Computed values

| Crystal | Symmetry | System | Method | Remark | Result | experimental value |
|---|---|---|---|---|---|---|
| MnCoPdNi | No. 47 | -3% biaxial strain in the (100) plane | PBEsol | - | volume 11.7 Å³ per atom | - |
| ordered Si0.5Ge2.5Sb4 | No. 6 | - | PBE | - | density 4.725 g/cm³; mean distance to the nearest neighbour 2.710 Å; lattice constant a 11.09 Å; lattice constant b 4.411 Å; lattice constant c 11.26 Å; β of the conventional cell 119.4 ° | - |
| VZn3 | No. 221 | - | PBE | - | lattice constant a 3.818 Å; density 7.373 g/cm³; mean distance to the nearest neighbour 2.700 Å | a = 3.848 Å (diffraction) |
| RuIr2Co3 | No. 156 | - | LDA | - | density of states within about 0.2 eV of the Fermi level 1.103 states/eV per atom; spin polarisation near the Fermi level -6.26 %; largest spin moment on one atom 1.688 μB | - |
| CsMnCl3 | R3m | - | PW91 | doubtful: it includes the strain energy of another functional's geometry | formation energy -1.54 eV per atom | CsMnCl3 (CsMnCl3-I, rhombohedral, R-3m): formation enthalpy = -228.8 kcal/mol (298 K, solution calorimetry) |
| ordered Ge0.25Si0.75O2 | No. 10 | -2.4% uniaxial strain along [100] | PBE | - | lattice constant a 4.199 Å; lattice constant b 2.767 Å; lattice constant c 8.716 Å; density 4.672 g/cm³; mean distance to the nearest neighbour 1.808 Å; shortest distance from Ge to its first shell of neighbours 1.861 Å | - |
| Al4PAs3 | P3m1 | - | TPSS | - | hole mass (harmonic mean over directions) 0.327 m_e | - |
| Pb2HfTiO6 | P4mm | +1.5% biaxial strain in the (100) plane | AM05 | - | calculated band gap 2.28 eV | - |
| HfTiN | No. 65 | -0.5% uniaxial strain along [100] | r2SCAN | - | density of states within about 0.2 eV of the Fermi level 0.425 states/eV per atom; energy relative to the unstrained cell 0.377 meV/atom; uniaxial stress, positive in tension -1.704 GPa | - |
| Sr5CaSnGeO2 | No. 38 | - | r2SCAN | - | formation energy -1.66 eV per atom | - |
| NaMgAs | No. 129 | +1.5% uniaxial strain along [001] | PBE | - | lattice constant a 4.405 Å; lattice constant c 7.283 Å; density 2.873 g/cm³; mean distance to the nearest neighbour 2.819 Å; shortest distance from Na to its first shell of neighbours 3.038 Å; longest distance from Na to its first shell of neighbours 3.675 Å | unstrained NaMgAs (P4/nmm): a = 4.417, c = 7.13 Å (diffraction) |
| Al2NP | No. 187 | - | r2SCAN | - | calculated smallest direct gap 0.221 eV | - |
| In2Ga2P3As | No. 8 | - | HSE06+D4 | - | calculated smallest direct gap 1.493 eV | - |
| PbHgS2 | No. 156 | - | GLLB-SC | - | calculated smallest direct gap 1.697 eV | - |
| K3Mn2FeO6 | No. 2 | - | PBE+U | - | volume 16.6 Å³ per atom | - |
| thortveitite-type magnesium pyroarsenate | No. 12 | +3% biaxial strain in the (010) plane | PET-OMat-S (machine-learned potential) | - | energy relative to the unstrained cell 11.39 meV/atom; mean in-plane stress, positive in tension 4.875 GPa | - |
| barium metaplumbate | No. 74 | -0.5% uniaxial strain along [100] | GLLB-SC | - | calculated smallest direct gap 0.432 eV | - |
| LaPdGa2 | No. 65 | -3% uniaxial strain along [001], other dimensions held | PBE | - | density of states within about 0.2 eV of the Fermi level 0.641 states/eV per atom; energy relative to the unstrained cell 8.755 meV/atom; uniaxial stress, positive in tension -3.724 GPa | - |
| MgCdAl4O8 | No. 216 | - | PBE | - | volume 10.3 Å³ per atom | - |
| WTi2ZrN4 | No. 10 | - | PBEsol | - | density 8.806 g/cm³; mean distance to the nearest neighbour 2.126 Å; lattice constant a 5.249 Å; lattice constant b 3.049 Å; lattice constant c 5.331 Å; β of the conventional cell 109.4 ° | - |
| RhAl3 | No. 221 | -2% uniaxial strain along [111] | PET-OMat-S (machine-learned potential) | - | energy relative to the unstrained cell 2.650 meV/atom; uniaxial stress, positive in tension -3.067 GPa | - |
| hexagonal LiZnSb | P63mc | - | PBEsol | - | lowest optical phonon at the zone centre (negative if imaginary) 62.62 cm⁻¹ | - |
| CrBiMoSb3 | No. 6 | - | PBEsol | - | formation energy 0.22 eV per atom | - |
| TiVO4 | No. 31 | +6.75% shear strain between [001] and [100] | PBEsol | - | magnetic moment 0.17 μB per atom | - |
| ZrPtSe3Te | - | nanosheet, -1% biaxial strain in its plane | PBEsol | doubtful | work function 4.53 eV | - |
| germanium difluoride | No. 19 | - | HSE06@PBE | - | calculated smallest direct gap 5.526 eV | - |
| wurtzite cadmium selenide | No. 186 | - | HSE06@PBE | - | calculated smallest direct gap 1.312 eV | band gap = 1.8 eV (295 K) |
| Cd4Zn2SeS5 | No. 156 | - | PBE | doubtful: it includes the strain energy of another functional's geometry | formation energy -0.64 eV per atom | - |
| AgBiPCl | - | nanosheet, +2% biaxial strain in its plane | MACE-MPA-0 (machine-learned potential) | without LO-TO splitting | highest zone-center phonon 249 cm⁻¹ | - |
| sodium oxide | No. 62 | - | HSE06@PBE | - | calculated band gap 3.29 eV | - |
| Na6Se2O8FCl | Fm-3m | on the lattice of Na6S2O8FCl | HSE06 | - | calculated band gap 6.10 eV | - |
| Pb2SSe | Pmmn | - | MACE-MPA-0 (machine-learned potential) | without LO-TO splitting | highest zone-center phonon 188 cm⁻¹ | - |